Compound; Space group; System; Theory; Remark; Result; measured
CoGa3; P42/mnm; -; PBE; -; volume per atom 15.9 Å3/atom; volume = 15.33 Å³/atom (diffraction)
CoAl3; Pm-3m; under uniaxial strain of +1.5% in the [111] direction; PBE; without LO-TO splitting; highest phonon wavenumber at q = 0 (without LO–TO splitting) 412 cm-1; -
Ca2Si2AsP2Cl3; Cm; in the Ca2Si2AsP2Br3 lattice; PBE; doubtful: the gap is so narrow that the bands may be crossed or inverted; calculated minimum direct energy gap 0.081 eV; -
CaCu5-type LaCu5; P6/mmm; -; PBEsol; -; "crystallographic density D_x 8.290 g/cm3; mean nearest-neighbor separation 2.581 Å; a 5.099 Å; lattice constant c 4.063 Å; mean radius of the first coordination shell around the copper site 2.522 Å"; a = 5.18, c = 4.13 Å (D2d)
Al4N3P; P-43m; -; PET-OMAD-S (machine-learned potential); -; minimum optical phonon frequency ω_min at the Γ point (imaginary modes negative) 212.8 cm-1; -
Cu3Ag3Sn2; Pmm2; (001) biaxial strain, ε = -1%; PET-OMAD-S (machine-learned potential); -; "elastic strain energy 1.075 meV per atom; direction-averaged in-plane stress σ_ip (positive for tension) -1.337 GPa"; -
Ba2CoBiO6; I4/mmm; -; PBE+U; -; net spin moment 0.00 Bohr magnetons per atom; -
MnCoSn4; I422; +2.25% biaxial strain in the (110) plane, other dimensions held; PBE; doubtful; net spin moment 0.00 Bohr magnetons per atom; -
AlB2N2P; Cm; under uniaxial strain of -1.5% in the [001] direction; PBE+D3(BJ); without LO-TO splitting; highest phonon wavenumber at q = 0 (without LO–TO splitting) 1376 cm-1; -
ordered PdGe0.5Si0.5; Cm; -; PET-OMat-S (machine-learned potential); -; enthalpy of formation -0.48 eV atom⁻¹; -
ReIrCu2As6; R-3; 4 GPa; PBEsol; -; volume per atom 16.4 Å3/atom; -
CoAg; Pm-3m; -; EAM (force field); -; volume per atom 14.2 Å3/atom; -
BAl2AsSb2; P3m1; -; MS2; -; average electron effective mass 0.17 mₑ; -
GdCuZn; Imm2; -; PBE; -; "crystallographic density D_x 8.120 g/cm3; mean nearest-neighbor separation 2.715 Å; a 4.440 Å; length of lattice vector b 7.054 Å; lattice constant c 7.475 Å; mean Gd-site bond distance (CN = 14) 3.182 Å"; -
AgBiO2; Pmc21; (001) biaxial strain, ε = +1%; PBE; -; d_max from Ag to its first coordination shell 2.598 Å; -
GaInAlN3; Imm2; -; PET-OMat-S (machine-learned potential); -; volume per atom 10.5 Å3/atom; -